Simulation summary

beta-Ge3N4 (space group P63/m), (0001) surface, 7.7 Å film by PBE+D3(BJ) → E$_{vac}$ − E$_{VBM}$ 5.88 eV
(10-10)-oriented wurtzite zinc oxide surface, t$_{film}$ = 8.4 Å by HSE06@PBE → E$_{vac}$ − E$_{VBM}$ 7.31 eV; vs expt.: ionisation energy 7.82 eV ((10-10) face)
(010)-oriented SnHfO$_{4}$ surface (space group Cmmm), t$_{film}$ = 6.8 Å by DFT-PBEsol → E$_{vac}$ − E$_{VBM}$ 7.60 eV
(11-20)-oriented GaBP$_{2}$ surface (space group R3m), t$_{film}$ = 3.5 Å by DFT (LDA) → E$_{vac}$ − E$_{VBM}$ 5.84 eV
(001)-oriented pyrite-type CdSe$_{2}$ surface, t$_{film}$ = 13.5 Å by DFT-PBEsol → E$_{vac}$ − E$_{VBM}$ 4.98 eV
MgGeN2 (space group P3m1), (11-20) surface, 6.4 Å film by DFT-PBEsol → E$_{vac}$ − E$_{VBM}$ 5.10 eV
4H-tin disulfide, ultrathin sheet, 1 layer thick by DFT-r2SCAN → E$_{vac}$ − E$_{VBM}$ 7.08 eV; vs expt.: SnS2 (P-3m1): ionisation energy 6.44 eV (single crystal, 300 K, slight surface contamination, possible band bending, XPS)
S1 Sb2 Se1 Te1 (space group #160), two-dimensional (2D) nanosheet, 3 layers by r2SCAN+D3(BJ) (remark: doubtful) → E$_{vac}$ − E$_{VBM}$ 4.97 eV